DFT results

At the r2SCAN+D3(BJ) level, Sc(Hf) in HfSnS4 (P3m1) (on 1 of 4 sublattice sites) shows a calculated largest gap near EF of 1.262 eV and a calculated electronic gap between occupied and empty levels of 0.000 eV.
According to DFT (PBE), In(W) in a sheet of WMoS4 (on 1 of 6 sublattice sites) (remark: doubtful: the moment doesn't fit the electron count, so bands are partly filled on this k-mesh) has a calculated largest gap near EF of 0.497 eV and a calculated electronic gap between occupied and empty levels of 0.000 eV.
When undoped GaP (F-43m) is measured, the band gap is 2.2 eV. At the DFT (PBE) level, neutral P(i) in gallium phosphide (32 atoms/cell) shows a calculated largest gap near EF of 0.856 eV and a calculated electronic gap between occupied and empty levels of 0.000 eV.
According to HSE06@PBE, Hf(Zr) in lanthanum zirconate (Fd-3m) (on 1 of 8 sublattice sites) has a calculated largest gap near EF of 5.743 eV and a calculated electronic gap between occupied and empty levels of 5.743 eV.
At the HSE06@PBE level, Al(In) in InGa3Se4 (P3m1) (on 1 of 4 sublattice sites) shows a calculated largest gap near EF of 1.512 eV and a calculated electronic gap between occupied and empty levels of 1.512 eV.
As measured, SnS1.25Se0.75 (alloy, P-3m1) has an optical gap of 1.71 eV (300 K, piezoreflectance). At the DFT (PBEsol) level, Sn4S5Se3 (R3m) shows a calculated largest gap near EF of 0.497 eV and a calculated electronic gap between occupied and empty levels of 0.497 eV.
According to PBE0@PBE, neutral As(P) (site 3 of 5) in a sheet of Ge5SiAsP5 (36 atoms/cell) has a calculated largest gap near EF of 2.905 eV and a calculated electronic gap between occupied and empty levels of 2.905 eV.
According to HSE06@PBE, a neutral As-on-Al antisite (site 4 of 4) in Ga2Al4PAs5 (Cm) (36-atom cell) has a calculated largest gap near EF of 0.717 eV and a calculated electronic gap between occupied and empty levels of 0.717 eV.
As measured, HfS2 (hexagonal) has a band gap of 2.0 eV (indirect). According to HSE06@PBE, HfS2 (I-42d) has a calculated largest gap near EF of 3.386 eV and a calculated electronic gap between occupied and empty levels of 3.386 eV.
According to PBEsol+D3, Sb(Sn) (4-fold site) in GeSn5N8 (F-43m) (5% Sb doping) has a calculated largest gap near EF of 0.268 eV and a calculated electronic gap between occupied and empty levels of 0.000 eV.
According to HSE06+D3(BJ), O(Cl) in K2ClBr (R-3m) (on 1 of 7 sublattice sites) (remark: doubtful) has a calculated largest gap near EF of 3.568 eV.
At the DFT (PBE) level, B substituting for Si (site 2 of 2) in GeSi5N8 (I-4) (1 in 10) shows a calculated largest gap near EF of 3.489 eV and a calculated electronic gap between occupied and empty levels of 0.000 eV.
According to hybrid DFT (HSE06), cotunnite-type barium hydride has a calculated largest gap near EF of 3.841 eV and a calculated electronic gap between occupied and empty levels of 3.841 eV.
Measurements on undoped InGaZnO4 (phase not stated) find a band gap of 3.4 eV. According to DFT (PBE), Cd substituting for Zn in InGaZnO4 (R3m) (1 in 7) has a calculated largest gap near EF of 1.030 eV and a calculated electronic gap between occupied and empty levels of 1.030 eV.
According to DFT (PBE), neutral V(Sr) in Sr2TiSnO6 (C2/m) (30 atoms/cell) (remark: doubtful: the moment doesn't fit the electron count, so bands are partly filled on this k-mesh) has a calculated largest gap near EF of 2.933 eV and a calculated electronic gap between occupied and empty levels of 0.000 eV.
At the DFT (PBE) level, I(Se) in a sheet of GePtS2Se2 (on 1 of 12 sublattice sites) shows a calculated largest gap near EF of 0.995 eV and a calculated electronic gap between occupied and empty levels of 0.000 eV.
According to HSE06@PBE, neutral V(S) (site 1 of 3) in a sheet of Sn2PtS3Se3 (27 atoms/cell) has a calculated largest gap near EF of 0.624 eV and a calculated electronic gap between occupied and empty levels of 0.624 eV.
According to DFT (PBE), a 2D slab of WSSe has a calculated largest gap near EF of 1.894 eV and a calculated electronic gap between occupied and empty levels of 1.894 eV.
At the DFT (PBEsol) level, Ti(In) (3-fold site) in In2CS (P3m1) (12.5% Ti-doped, at a (0001) biaxial strain of +1% (ordered structure's axes)) shows a calculated largest gap near EF of 0.525 eV and a calculated electronic gap between occupied and empty levels of 0.000 eV.
At the HSE06@PBE level, Zn2GaAl3O8 (R-3m) shows a calculated largest gap near EF of 5.194 eV and a calculated electronic gap between occupied and empty levels of 5.194 eV.
According to DFT (LDA), In(Pb) (4-fold site) in PbZnSSe (P3m1) (on 1 of 8 sublattice sites) has a calculated largest gap near EF of 0.350 eV and a calculated electronic gap between occupied and empty levels of 0.000 eV.
At the HSEsol level, Co substituting for Li in NaLiTaNbO6 (R3) (1 in 4) (remark: doubtful) shows a calculated largest gap near EF of 1.198 eV.
According to PBE0@PBE, Zn6S2Se3Te (Pm) has a calculated largest gap near EF of 2.454 eV and a calculated electronic gap between occupied and empty levels of 2.454 eV.
At the DFT (PBEsol) level, MgSO4 (Pnma) shows a calculated largest gap near EF of 5.693 eV and a calculated electronic gap between occupied and empty levels of 5.693 eV.
According to SCAN, Se substituting for S in Pb2TeS (R-3m) (under -1.5% of biaxial strain in the (0001) plane ({111} on the underlying cubic axes), 1 in 7) has a calculated largest gap near EF of 0.605 eV and a calculated electronic gap between occupied and empty levels of 0.605 eV.
According to DFT (PBE), C(N) in GaAlN2 (R-3m) (12.5% C doping) has a calculated largest gap near EF of 1.384 eV and a calculated electronic gap between occupied and empty levels of 0.000 eV.
According to DFT (PBE), Ga(Al) (6-fold site) in YAl3N4 (C2/m) (on 1 of 12 sublattice sites) has a calculated largest gap near EF of 1.865 eV and a calculated electronic gap between occupied and empty levels of 1.865 eV.
When GaAlO3 (alloy, R-3c) is measured, the band gap is 6.45 eV (film, XPS energy-loss onset). At the DFT (PBE) level, N substituting for O (next to 3 Ga) in GaAlO3 (Cm) (5.56% N) shows a calculated largest gap near EF of 1.864 eV and a calculated electronic gap between occupied and empty levels of 1.300 eV.
In the lab, undoped SnBr2 (Pnma) shows a band gap of 3.4 eV (powder, 300 K, diffuse reflectance). According to HSE06@PBE, neutral V(Sn) in tin(II) bromide (Pnma) (24 atoms/cell) (remark: doubtful) has a calculated largest gap near EF of 1.793 eV.
Measurements on Cs2LiYCl6 (Fm-3m) find a band gap of 7.5 eV (estimate from optical spectroscopy). At the DFT (r2SCAN) level, elpasolite Cs2LiYCl6 (Fm-3m) shows a calculated largest gap near EF of 5.462 eV and a calculated electronic gap between occupied and empty levels of 5.462 eV.
According to PBEsol+D3(BJ), neutral V(Cd) (site 1 of 3) in Cd3Zn3S5Se (P3m1) (36 atoms/cell) has a calculated largest gap near EF of 1.061 eV and a calculated electronic gap between occupied and empty levels of 0.000 eV.
At the DFT (r2SCAN) level, WMo3Te8 (Imm2) shows a calculated largest gap near EF of 0.863 eV and a calculated electronic gap between occupied and empty levels of 0.863 eV.